[r2SCAN] Hf3Ta3Al6C10 in P3m1, at 10 GPa: density of states within about 0.4 eV of the Fermi level = 0.177 states/eV per atom
[r2SCAN] Ta5Hf3C8 in R-3m, on the lattice of Ta5Nb3C8: density of states within about 0.4 eV of the Fermi level = 0.246 states/eV per atom
[LDA] GaB2As3 in P3m1: density of states within about 0.4 eV of the Fermi level = 0.082 states/eV per atom
[r2SCAN] Ti2W2AlC3 in P3m1, +1.5% biaxial strain in the (0001) plane: density of states within about 0.4 eV of the Fermi level = 0.285 states/eV per atom, energy relative to the unstrained cell = 8.011 meV/atom, mean in-plane stress, positive in tension = 7.067 GPa
[PBE+D3(BJ)] AgAu3O8 in Amm2: density of states within about 0.4 eV of the Fermi level = 0.329 states/eV per atom
[rev-vdW-DF2] NiAuAg6In4 in Cm, +2% biaxial strain in the (010) plane: density of states within about 0.4 eV of the Fermi level = 0.364 states/eV per atom
[r2SCAN] CoNiSi4 in R-3m, -2.4% uniaxial strain along [0001]: density of states within about 0.4 eV of the Fermi level = 0.187 states/eV per atom
[WC] CsRu2O6 in Fd-3m: density of states within about 0.4 eV of the Fermi level = 0.743 states/eV per atom
[PBE] Ti2TaVS8 in Cmm2: density of states within about 0.4 eV of the Fermi level = 0.448 states/eV per atom, spin polarisation near the Fermi level = 40.11 %, largest spin moment on one atom = 0.995 μB
[LDA] Mo3VS7Se in Cm, +1.12% shear strain between [001] and [010] (remark: doubtful): density of states within about 0.4 eV of the Fermi level = 0.255 states/eV per atom
[LDA] tetragonal Nb5Ge3, -1.5% biaxial strain in the (110) plane: density of states within about 0.4 eV of the Fermi level = 0.447 states/eV per atom
[PBE] Ba2La2MnO6 in I4/mmm (remark: doubtful: the average over energy may be far from the value at the Fermi level itself, and can even change the other way): density of states within about 0.4 eV of the Fermi level = 0.193 states/eV per atom
[LDA] Ti6AlSiC4 in P-6m2, +2% biaxial strain in the (0001) plane: density of states within about 0.4 eV of the Fermi level = 0.312 states/eV per atom
[PBEsol] MnS2 in Pa-3, -2.25% uniaxial strain along [111]: density of states within about 0.4 eV of the Fermi level = 0.637 states/eV per atom, spin polarisation near the Fermi level = -94.31 %, largest spin moment on one atom = 1.124 μB, energy relative to the unstrained cell = 4.587 meV/atom, uniaxial stress, positive in tension = -4.606 GPa; vs expt.: unstrained MnS2 (pyrite, Pa-3): ordered moment = 5 μB (for Mn)
[r2SCAN] Ru2CoPdSi8 in P4mm: density of states within about 0.4 eV of the Fermi level = 0.406 states/eV per atom
[PBEsol] delta-MoN in P63mc: density of states within about 0.4 eV of the Fermi level = 0.404 states/eV per atom
[PBE+D3(BJ)] GaSn11 in Cm, -2.4% biaxial strain in the (001) plane, other dimensions held: density of states within about 0.4 eV of the Fermi level = 0.444 states/eV per atom
[PBEsol] Fe5B2P in I4/mcm, +4.5% biaxial strain in the (001) plane: density of states within about 0.4 eV of the Fermi level = 0.950 states/eV per atom, spin polarisation near the Fermi level = -41.23 %, largest spin moment on one atom = 1.975 μB, mean in-plane stress, positive in tension = 12.33 GPa; vs expt.: unstrained Fe5B2P (tetragonal, I4/mcm): ordered moment = 1.73 μB (for Fe, magnetization)
[LDA] Co in Fm-3m, spins ferromagnetic: density of states within about 0.4 eV of the Fermi level = 1.134 states/eV per atom, spin polarisation near the Fermi level = -55.73 %, largest spin moment on one atom = 1.644 μB; vs expt.: Co (cubic close-packed (fcc), nanocrystalline, Fm-3m): ordered moment = 1.8 μB (film, 21.6 nm, for Co, 300 K, SQUID magnetometry)
[r2SCAN] HfZrTi2Si8 in Amm2: density of states within about 0.4 eV of the Fermi level = 0.243 states/eV per atom
[PBEsol] WSe3 in P6/mmm: density of states within about 0.4 eV of the Fermi level = 0.758 states/eV per atom
[PBE+D3(BJ)] NbW3Se8 in Pmm2, -3% uniaxial strain along [100], other dimensions held: density of states within about 0.4 eV of the Fermi level = 0.282 states/eV per atom, energy relative to the unstrained cell = 12.02 meV/atom, uniaxial stress, positive in tension = -6.449 GPa
[r2SCAN] Ir2CoNi5Si8 in Pm, +3% biaxial strain in the (001) plane: density of states within about 0.4 eV of the Fermi level = 0.308 states/eV per atom
[PW91] Bi2Se in P-3m1, +3% biaxial strain in the (10-10) plane, other dimensions held (remark: doubtful): density of states within about 0.4 eV of the Fermi level = 0.486 states/eV per atom
[PBE] Co2PAs2Cl in P2_1 (remark: doubtful: the average over energy may be far from the value at the Fermi level itself, and can even change the other way): density of states within about 0.4 eV of the Fermi level = 0.338 states/eV per atom
[LAK] HfVSe4 in Pc: density of states within about 0.4 eV of the Fermi level = 0.335 states/eV per atom, spin polarisation near the Fermi level = 78.94 %, largest spin moment on one atom = 1.737 μB
[PBE] Ge3NbSe8 in Pm-3m, at 4.5 GPa: density of states within about 0.4 eV of the Fermi level = 0.623 states/eV per atom
[PBE+D3(BJ)] TaWS2Se2 in P3m1: density of states within about 0.4 eV of the Fermi level = 0.343 states/eV per atom
[r2SCAN] Al6N5P in P3m1: density of states within about 0.4 eV of the Fermi level = 0.057 states/eV per atom
[WC] MoC in P6_3/mmc, on the lattice of MoN: density of states within about 0.4 eV of the Fermi level = 0.351 states/eV per atom
[PBE] Zr4SiC in Imma, -0.8% biaxial strain in the (001) plane: density of states within about 0.4 eV of the Fermi level = 0.660 states/eV per atom
[PBE+D3(BJ)] InB7N7P in Imm2: density of states within about 0.4 eV of the Fermi level = 0.076 states/eV per atom